At the SevenNet-0+D3(BJ) (machine-learned potential) level, monoclinic Sr2HfSnO6 in C2/m, #12 shows a compression modulus of 153 GPa.
According to PBE, Bi5Sb3 in R3m has a compression modulus of 31 GPa.
According to rev-vdW-DF2, SI2 in P42/mnm (on the lattice of SeI2) has a compression modulus of 7 GPa.
According to LDA, fcc Co (remark: doubtful) has a compression modulus of 271 GPa. When it is measured, the bulk modulus is 182 GPa (300 K).
At the rVV10 level, hexagonal ordered W0.75Mo0.25Te2 in P-6m2, #187 shows a compression modulus of 41 GPa.
According to PBE, chalcopyrite LiGaSe2 has a compression modulus of 36 GPa.
According to PBE, rhombohedral ordered Sc0.5In0.5N in R-3m, #166 has a compression modulus of 179 GPa.
At the PBE level, tetragonal ordered CsI0.5Br0.5 in P4/mmm, #123 shows a compression modulus of 11 GPa.
At the PET-MAD-S 1.6+D3(BJ) (machine-learned potential) level, tetragonal BaZnSbF in P4/nmm, #129 shows a compression modulus of 47 GPa.
According to PBE, trigonal ordered AlAs0.25Sb0.75 in P3m1, #156 has a compression modulus of 52 GPa.
According to r2SCAN, rhombohedral ordered SnTe1.5Se0.5 in R-3m, #166 has a compression modulus of 27 GPa.
According to MACE-MPA-0 (machine-learned potential), EuSiSb2 in P3m1 has a compression modulus of 29 GPa.
According to PET-OMAD-S (machine-learned potential), monoclinic ordered HgS0.5Se0.5 in Cm, #8 has a compression modulus of 53 GPa.
According to CHGNet 0.3.0 (machine-learned potential), rhombohedral Mn3SO6 in R-3, #148 (remark: not the ground state) has a compression modulus of 208 GPa.
At the MACE-MPA-0 (machine-learned potential) level, tetragonal ZrWTe8 in P422, #89 shows a compression modulus of 38 GPa.
At the PBEsol level, rhombohedral MgAl2O4 in R3m, #160 shows a compression modulus of 192 GPa. Experiment gives MgAl2O4 (spinel, Fd-3m) a bulk modulus of 197.9 GPa (298 K, adiabatic).
At the RPBE level, anatase-type ZrO2 shows a compression modulus of 164 GPa. As measured, ZrO2 (P21/c) has a bulk modulus of 159 GPa (powder, 298 K, synchrotron X-ray diffraction under hydrostatic pressure).
According to PET-OMAD-S (machine-learned potential), Au3As in Pm-3m has a compression modulus of 129 GPa.
According to PET-OMAD-S (machine-learned potential), tetragonal Al4PAs2Sb in I-42m, #121 has a compression modulus of 66 GPa.
According to PBEsol, tetragonal SiO2 in I41/amd, #141 has a compression modulus of 237 GPa. In the lab, SiO2 (amorphous, fused quartz) shows a bulk modulus of 36.9 GPa (293 K).
According to PBEsol, tetragonal Th2SbO2I in P4mm, #99 has a compression modulus of 77 GPa.
At the SevenNet-0 (machine-learned potential) level, cubic MgIn2N2F2 in F-43m, #216 shows a compression modulus of 79 GPa.
According to PET-OMat-S (machine-learned potential), rhombohedral Co3Cu4 in R-3m, #166 has a compression modulus of 163 GPa.
At the PET-OMat-S (machine-learned potential) level, trigonal Ti3W3Al2C4 in P3m1, #156 shows a compression modulus of 187 GPa.